Computed values

When Ar_i^{×} in NaCuZr2F11 (P-1, No. 2) (supercell of 30 atoms) is calculated with HSE (remark: doubtful), the calculated width of the largest electronic gap close to EF is 5.017 eV.
When Hf_Sb in tetradymite-type Sb2SeTe2 (1 in every 14 substituted) is calculated with HSE06+D3(BJ) (remark: doubtful: the k-mesh, or the interpolation on it, may be too coarse), the calculated width of the largest electronic gap close to EF is 0.573 eV. In experiments on undoped Sb2SeTe2 (R-3m), the band gap is 0.34 eV (296 K, optical transmission).
When Bi_In (site 1 of 2) in bixbyite In2O3 (1 in every 16 substituted) is calculated with HSE, the calculated width of the largest electronic gap close to EF is 2.046 eV and the calculated energy gap between occupied and unoccupied states is 2.046 eV. Experimentally, undoped In2O3 (cubic, Ia-3) has a band gap of 2.8 eV (direct).
When MgAuF5 (P-1, No. 2) is calculated with HSE (remark: doubtful), the calculated width of the largest electronic gap close to EF is 4.464 eV.
We ran HSE on Cu2CdGeS2Te2 (C2, No. 5) and found that its calculated width of the largest electronic gap close to EF is 1.078 eV and its calculated energy gap between occupied and unoccupied states is 1.078 eV.
When wurtzite-stannite Cu2ZnGeS4 is calculated with HSE, the calculated width of the largest electronic gap close to EF is 1.829 eV and the calculated energy gap between occupied and unoccupied states is 1.829 eV. Experimentally, Cu2ZnGeS4 (Pmn21) has a band gap of 2.0 eV (orthorhombic).
We ran LDA on I substituting for S (4-fold site) in Mo3S4 (R-3) (1 in 16) and found that its calculated width of the largest electronic gap close to EF is 0.574 eV and its calculated energy gap between occupied and unoccupied states is 0.000 eV. As measured, undoped Mo3S4 (Mo6PbS8 type, R-3) has a band gap of 0 eV (a metal, no gap).
When Ca_Ba in double perovskite Ba2InTaO6 (12.5% Ca doping) is calculated with r²SCANh, the calculated width of the largest electronic gap close to EF is 5.585 eV and the calculated energy gap between occupied and unoccupied states is 5.585 eV.
We ran HSE06+D3(BJ) on Sb2Se2Te (R3m, No. 160) and found that its calculated width of the largest electronic gap close to EF is 0.614 eV and its calculated energy gap between occupied and unoccupied states is 0.614 eV.
We ran r²SCAN on Cu substituting for Mg in Mg2V2O7 (C2/c) (1 in 8) and found that its calculated width of the largest electronic gap close to EF is 1.490 eV and its calculated energy gap between occupied and unoccupied states is 1.490 eV.
We ran GW (G0W0@r²SCAN) on H_O in scheelite-type YVO4 (6.25% H doping) (remark: doubtful) and found that its calculated width of the largest electronic gap close to EF is 2.495 eV. Measurements on undoped YVO4 (I41/amd) find a band gap of 3.8 eV.
We ran HSEsol on V_Sr^{×} in a sheet of SrGe2As2 (supercell of 35 atoms) and found that its calculated width of the largest electronic gap close to EF is 0.821 eV.
When wurtzite-derived MgGeN2 is calculated with DD-PBE0, the calculated width of the largest electronic gap close to EF is 4.618 eV and the calculated energy gap between occupied and unoccupied states is 4.618 eV. As measured, MgGeN2 (Pna21) has a band gap of 4.28 eV (film, optical transmittance).
We ran HSE on Ag_Cu in Cu2CdSiSe2Te2 (Fmm2, No. 42) (25% Ag doping) and found that its calculated width of the largest electronic gap close to EF is 1.082 eV and its calculated energy gap between occupied and unoccupied states is 1.082 eV.
We ran HSE on Sc_Ge in LT-TiPtGe (1 in every 8 substituted) and found that its calculated width of the largest electronic gap close to EF is 0.716 eV, its total magnetic moment per cell is 1 μB and its largest on-site spin moment is 0.493 μB.
We ran HSE on Lu_Sr in Sr2AuBiO6 (C2/m, No. 12) (1 in every 10 substituted) and found that its calculated width of the largest electronic gap close to EF is 2.595 eV and its calculated energy gap between occupied and unoccupied states is 0.000 eV.